Calculated properties

W2CrTaC3 [R3m], external pressure of 6 GPa by PBEsol -> mean atomic volume 10.6 Å³/atom
Al3NiMn2 [P4/mmm] by SOGGA -> mean atomic volume 12.3 Å³/atom
Co13Ir3 [Cmm2] by PBEsol -> mean atomic volume 11.1 Å³/atom
Ce2FeGe4 [Amm2] by PET-OMat-S (machine-learned potential) -> mean atomic volume 20.3 Å³/atom
Nb2GaScO8 [P-1], biaxially strained by +4.5% in the (010) plane by r2SCAN -> mean atomic volume 11.7 Å³/atom
C2H4N2Se2 [P21/c] by r2SCAN+D3(BJ) -> mean atomic volume 13.5 Å³/atom
Si5C3Ge2 [P3m1] by r2SCAN -> mean atomic volume 14.0 Å³/atom
CoTiVO4 [Cm] by PBEsol -> mean atomic volume 9.7 Å³/atom
RuCo6Ag3 [P3m1], +2.4% uniaxial strain along [1-100] by MACE-MPA-0 (machine-learned potential) -> mean atomic volume 13.7 Å³/atom
Rh2B [Pnnm], external pressure of 4 GPa by r2SCAN -> mean atomic volume 11.8 Å³/atom
In4AuAg [Ama2] by r2SCAN -> mean atomic volume 23.1 Å³/atom
Co2Ni3Cu2Al7 [Amm2] by PBEsol -> mean atomic volume 11.9 Å³/atom
In3B5N6As2 [Pmm2] by r2SCAN+D3(BJ) (remark: doubtful: it relaxed to a cell whose proportions differ from the given one's by over 8%) -> mean atomic volume 15.5 Å³/atom
Fr2TeCl6 [Fm-3m], biaxially strained by +0.8% in the (110) plane by PBEsol -> mean atomic volume 33.0 Å³/atom
Zn2Sn2HgTe5 [P1] by PET-OMAD-S (machine-learned potential) -> mean atomic volume 30.1 Å³/atom
V3Se [I-42m], +3% axial strain in the [001] direction by HSE06 -> mean atomic volume 13.4 Å³/atom
Ag2O [R-3m], biaxially strained by +1.2% in the (0001) plane by PBEsol -> mean atomic volume 13.8 Å³/atom; vs observed: unstrained Ag2O (Pn-3m): volume 17.98 Å³/atom (diffraction)
NiCe [Pm-3m] by OFR2 -> mean atomic volume 18.9 Å³/atom
GaMo4Te4Se4 [F-43m], biaxially strained by +1.5% in the (001) plane by PBEsol -> mean atomic volume 23.1 Å³/atom; vs observed: unstrained GaMo4Te4Se4 (F-43m): volume 23.03 Å³/atom (diffraction)
C10H12N2O8S2 [P-1], external pressure of 2 GPa by HSE06+D3(BJ) -> mean atomic volume 9.4 Å³/atom; vs observed: C10H12N2O8S2 (P-1) at ambient pressure: volume 10.53 Å³/atom (diffraction)
CS14 [R-3m], external pressure of 3 GPa by HSE06+D3(BJ) -> mean atomic volume 21.2 Å³/atom; vs observed: CS14 (R-3m) at ambient pressure: volume 25.30 Å³/atom (diffraction)
NiCo3Fe3 [I4mm], biaxially strained by -1.2% in the (110) plane by r2SCAN -> mean atomic volume 11.2 Å³/atom
Mn5B2 [C2/c] by HSE12s (remark: doubtful) -> mean atomic volume 13.4 Å³/atom
Cu3CoFe4B4 [Amm2] by r2SCAN -> mean atomic volume 9.2 Å³/atom